Relaxed structures from a DFT study of In2O3 (Ia-3) with Se on 2.08% of the O sites (9.5×10²⁰ cm⁻³); periodic array of neutral dopants, at the undoped r2SCAN lattice

They can include metastable forms, forms that only their symmetry keeps from distorting, and reference structures, such as a clean host or a free molecule. Many lattices were held, and may come from another functional.

A doped cell (32 In, 47 O and 1 Se atoms), relaxed in r2SCAN on the undoped crystal's lattice:
80
Lattice="10.1568 0 0 0 10.1568 0 0 0 10.1568" pbc="T T T"
In 7.566 2.182 0.037
In 2.538 2.894 0.036
In 5.065 5.081 0.001
In 7.6 7.288 0.011
In 0.004 10.149 0.015
In 10.143 5.148 0.05
O 3.682 1.344 0.958
O 6.48 3.743 0.984
O 1.438 6.43 0.981
O 8.733 8.816 0.958
O 9.171 1.429 1.33
O 0.941 3.675 1.341
O 6.048 6.49 1.345
O 4.125 8.714 1.311
O 6.399 0.951 1.416
O 3.734 4.112 1.432
O 1.345 9.15 1.411
O 8.799 6.067 1.455
In 5.103 2.551 2.174
In 0.01 7.6 2.181
In 2.195 5.099 2.532
In 2.915 10.122 2.488
In 7.93 10.148 2.508
In 7.283 5.062 2.558
In 0.007 2.521 2.868
In 5.079 7.606 2.875
O 1.381 0.95 3.529
O 6.419 9.163 3.648
O 4.209 1.374 3.677
O 6.066 3.64 3.749
O 8.836 4.088 3.681
O 3.752 6.04 3.651
O 0.964 6.506 3.748
O 9.122 8.648 3.675
O 8.711 1.3 4.043
O 1.467 3.764 4.045
O 6.51 6.407 4.104
O 3.664 8.806 4.091
In 2.761 2.287 4.87
In 10.152 9.975 4.885
In 7.657 2.865 5.106
In 0.012 5.055 5.104
In 5.112 5.091 5.087
In 2.557 7.248 5.07
In 7.597 7.938 5.09
In 5.112 10.124 5.083
O 3.706 3.762 6.026
O 8.745 6.438 6.039
O 1.431 8.767 6.012
O 6.546 1.33 6.05
Se 0.827 1.665 6.328
O 4.113 6.502 6.424
O 6.057 8.715 6.427
O 3.809 0.955 6.469
O 9.111 3.755 6.512
O 6.404 4.111 6.518
O 1.348 6.018 6.509
O 8.815 9.165 6.469
In 5.091 2.534 7.271
In 0.005 7.619 7.265
In 7.306 0.001 7.607
In 2.88 5.062 7.617
In 7.92 5.142 7.614
In 2.249 10.132 7.632
In 5.078 7.615 7.959
In 10.028 2.696 8.289
O 6.399 6.064 8.747
O 3.747 9.177 8.728
O 8.771 0.982 8.802
O 6.039 1.425 8.811
O 4.092 3.652 8.81
O 1.335 4.191 8.824
O 9.173 6.538 8.828
O 0.986 8.735 8.801
O 3.651 6.417 9.183
O 6.505 8.823 9.177
O 1.408 1.356 9.297
O 8.624 3.837 9.322
In 5.08 0 10.135
In 2.54 7.952 10.144
